First-principles data

Compound & Symmetry & System & Method & Remark & Result & experiment \\
\hline
Pb3BPO3 & P63/mmc & - & SevenNet-0 (machine-learned potential) & - & modulus of rigidity (Hill average) 20.55 GPa; Hill-averaged Young's modulus 55.28 GPa; elastic constant C11 111.2 GPa; elastic constant C12 66.54 GPa; elastic constant C13 34.13 GPa; elastic constant C33 71.55 GPa & - \\
PdNi₃Sn₂Si₂ & Pm & -0.5% biaxial strain parallel to (001) & PBEsol & - & V/N 15.0 Å3/atom & - \\
GeSi5N8 & I-4 & +1.5% uniaxial strain along [110], other dimensions held & GFN1-xTB (tight binding) & doubtful & harmonic mean of the directional hole effective masses 2.360 mₑ & - \\
Li₃PO₄ & I4/mmm & - & HSE06 & - & calculated band gap E_g 4.36 eV & Li3PO4 (Pnma): optical gap = 8.37 eV (single crystal, 78 K, optical absorption edge at K = 100 cm-1) \\
rock-salt YN & Fm-3m & - & PBE & - & V/N 14.7 Å3/atom & volume = 14.50 Å³/atom (diffraction) \\
cubic perovskite CsCaF₃ & Pm3̄m & - & PBE0@PBE & - & calculated direct band gap 10.18 eV & - \\
willemite-II Si3N4 & I-43d & - & PBEsol & - & unit-cell parameter a 6.455 angstrom; mass per unit volume 3.465 g/cm³; average distance from each atom to its closest neighbor 1.747 angstrom; shortest N–neighbor distance in the first coordination shell 1.747 angstrom; longest N–neighbour distance in the first coordination sphere 1.747 angstrom & Si3N4 (P63/m): density = 3.2 g/cm³ (ceramic, hot-pressed, >95% Si3N4) \\
FeGe₂ & Fmmm & +1.5% shear deformation between [100] and [001] & PBEsol & doubtful & total energy per atom referenced to zero strain 0.711 meV/atom & - \\
In₂Ga₃Al₃N₈ & Pm & +1% (100) biaxial strain, out-of-plane dimension fixed & PBEsol & - & harmonic mean of the directional hole effective masses 0.508 mₑ; total energy per atom referenced to zero strain 2.821 meV/atom; avg. in-plane stress (+ = tension) 3.893 GPa & - \\
Mg₄TeSe₃ & R3m & -1% biaxial strain parallel to (0001) & r²SCAN & - & harmonic mean of the directional hole effective masses 0.521 mₑ & - \\
Hg₃S₂Te & I4̄m2 & in the Cd₃S₂Te lattice & PBE & - & modulus of rigidity (Hill average) 10.55 GPa; Hill-averaged Young's modulus 29.57 GPa; elastic constant C11 75.12 GPa; elastic constant C12 31.83 GPa; elastic constant C13 44.80 GPa; elastic constant C33 57.58 GPa & - \\
ZrPtSi₂ & Pmn2₁ & - & LDA & - & D(E) averaged from about 0.2 eV below to about 0.2 eV above E_F 0.257 states/eV per atom & - \\
TaWMo₂Se₈ & Pmm2 & -2.4% biaxial strain parallel to (010) & PBE+D3(BJ) & - & V/N 19.3 Å3/atom & - \\
HfZrTi2Ge4Si4 & C222 & - & WC & - & D(E) averaged from about 0.4 eV below to about 0.4 eV above E_F 0.363 states/eV per atom & - \\
WMoO6 & Cmcm & Cmcm order with 67% unlike pairs & SCAN & doubtful: it includes the strain energy of another functional's geometry & ΔH_f -2.17 eV per atom & - \\
MgSe & P6₃mc & +3.6% shear deformation between [112̄0] and [11̄00] & SCAN & - & electron band mass 0.21 mₑ & - \\
Mg2ZnCdO4 & P-4m2 & +2% uniaxial strain along [110] & PBEsol & - & average Poisson strain -0.862 % & - \\
Eu₂Fe₁₂Co₅ & R3̄m & - & PBE+U & - & unit-cell parameter a 8.568 angstrom; unit-cell parameter c 12.40 angstrom & - \\
hexagonal-diamond Ge & P6₃/mmc & uniaxial strain ∥ [112̄0]: +1% & GFN1-xTB (tight binding) & - & V/N 24.4 Å3/atom & unstrained Ge (Fd-3m): volume = 22.63 Å³/atom (diffraction) \\
Nd₂Au₂GaBi & P6̄m2 & - & PBEsol & - & DOS spin polarization near E_F 86.37 %; largest local magnetic moment (spin contribution) 3.405 μ_B & - \\
Hg₂SeTe & R3m & in the Cd₂SeTe lattice & PET-OMat-S (machine-learned potential) & without LO-TO splitting & highest optical phonon frequency at Γ 153 1/cm & - \\
Mn₂NiZnAl₄ & Pmmm & -3% biaxial strain parallel to (001) & PBE & - & net spin moment 0.57 μ_B/atom & - \\
wurtzite MgTe & - & +1.5% biaxial strain parallel to (0001) & PBE & - & V/N 35.1 Å3/atom & unstrained MgTe (P63mc): volume = 33.00 Å³/atom (diffraction) \\
MnCrB7C & Pm & - & MACE-MPA-0 (machine-learned potential) & - & bulk modulus K 281 GPa & - \\